DFT results

crystal; space group; case; lab value; functional; remark; volume [Å³ per atom]
Br₂Cl₄STl₂; I4/mmm; -; -; DFT-PBEsol; -; 26.0
S₃Se₅Sn₃Ti; P3m1; +0.8% uniaxial strain parallel to [11̄00]; -; optPBE-vdW; -; 25.6
MgNY₃; Pm3̄m; (001) in-plane biaxial strain of -3%; -; DFT-HSE06; -; 22.4
SnPbSeTe; P4/nmm; -; -; DFT (LDA); -; 28.8
trigonal elemental selenium; P3₁21; -; volume = 27.26 Å³/atom (diffraction); rVV10; doubtful: it relaxed to a cell whose proportions differ from the given one's by over 8%; 26.8
As₂BaNa₂Sr; P4̄m2; -; -; DFT-HSE06; -; 33.0
Hf₅S₆Ti; P6̄2m; (0001) in-plane biaxial strain of +1%; -; DFT-r2SCAN; -; 17.0
Cs2Al2Se3S; Pm; -; -; DFT-PBEsol; -; 36.1
CdNa₂PbS₂Se₂; Fmm2; -; -; DFT-r2SCAN; -; 29.5
Li2CaOS; P4/mmm; -; -; HSE12s; -; 14.4
dinickel boride; C2/m; -; Ni2B (I4/mcm): volume = 8.82 Å³/atom (diffraction); DFT-HSE06; -; 8.7
Ti2VSi3; Amm2; -; -; mBEEF; -; 13.8
Ga₂GeSe; I4̄2d; P = 4 GPa; -; DFT (LDA); -; 21.7
ordered Zr₀.₅Ti₁.₅N; Imma; -; -; MACE-MPA-0 (machine-learned potential); -; 13.4
wurtzite beryllium sulphide; -; P = 4 GPa; -; DFT-PBEsol; -; 13.6
CuRuSn; P4/nmm; -; -; DFT-PBEsol; -; 15.1
AuKSe₂Zn; Cmme; -; -; PET-OMat-S+D3(BJ) (machine-learned potential); -; 25.9
CdHg2ZnTe4; P-4m2; -; -; DFT-HSE06; -; 33.7
Au₂Pd₂SbSn; R3m; -; -; DFT-PBEsol; -; 20.5
GaSi₃W₂; P4mm; -; -; SCAN; -; 13.8
diindium selenide; P3̄m1; (112̄0) in-plane biaxial strain of -1.5%; -; optB86b-vdW; -; 27.2
As₄O₄Se₃; Amm2; -; -; DFT-HSE06; -; 16.8
AlMoNbTa; P4mm; -; -; MACE-MPA-0 (machine-learned potential); -; 16.8
AuLiSi₂Sr; I4̄m2; -; -; DFT-PBEsol; -; 18.9